Computed values

Crystal, Space group, System, Theory, Average volume per atom [Å^3/atom], measured
MgZnO2, P4/mmm, -, DFT-PBEsol, 9.5, -
cubic HfRuCoAl, F-43m, -, optB86b-vdW, 14.3, -
hexagonal ordered InTe0.5Se0.5, P-6m2, -, r²SCAN+D4, 33.0, -
Zr4PtCu, I422, -, DFT-PBEsol, 19.0, -
tetragonal Al2CS, I-42d, -, OFR2, 15.2, -
TiNbN2, Pmma, -, PET-OMat-S (machine-learned potential), 10.3, -
hexagonal VCrIr3Mn3, P-6m2, +2% uniaxial strain along [11-20], DFT (LDA), 12.2, -
trigonal Zr2SnS5Se, P3m1, at 1 GPa, r²SCAN+rVV10, 22.6, -
orthorhombic Y2AlSi2, Immm, +0.5% biaxial strain in the (001) plane, DFT-r2SCAN, 20.5, unstrained Y2AlSi2 (Immm): volume = 20.17 Å³/atom (diffraction)
trigonal Li2SnF6, P-31m, -, SevenNet-0+D3(BJ) (machine-learned potential), 11.0, -
zinc-blende Si0.5Ge0.5, F-43m, -, vdW-DF-cx, 21.9, -
Mg2HgZn2O5, R3m, at 6 GPa, CHGNet 0.3.0+D3(BJ) (machine-learned potential), 12.5, -
orthorhombic Ti6HfNb2In3, Cmmm, -1.2% biaxial strain in the (001) plane, PET-OMat-S (machine-learned potential), 18.8, -
hexagonal BaPd2Cu3, P6/mmm, -, DFT (LDA), 16.6, -
tetragonal SrMgAg5, I-4m2, +1.5% uniaxial strain along [001], DFT-PBEsol, 20.1, -
tetragonal MgZrCd, P4/nmm, -, r²SCAN+SOC, 21.7, -
trigonal HfMo2C3, P-3m1, -, DFT-r2SCAN, 11.0, -
tetragonal Mn3FeNi2, P4/mmm, -, DFT-r2SCAN, 12.7, -
monoclinic ordered Cs0.2K0.8H, C2/m, -, DFT (LDA), 22.1, -
tetragonal RuNi2Si3, P4/mmm, -, HISS, 11.2, -
orthorhombic RhGaS, Pmn21, -2% uniaxial strain along [010], DFT-PBEsol, 15.7, -
NbPt2Al, P4/mmm, -, MS-B86bl, 15.1, -
monoclinic Ga2AsN, Cm, -, PET-OMAD-S (machine-learned potential), 16.1, -
MgLa, P4/nmm, -, DFT-PBEsol, 29.0, MgLa (Pm-3m): volume = 31.29 Å³/atom (diffraction)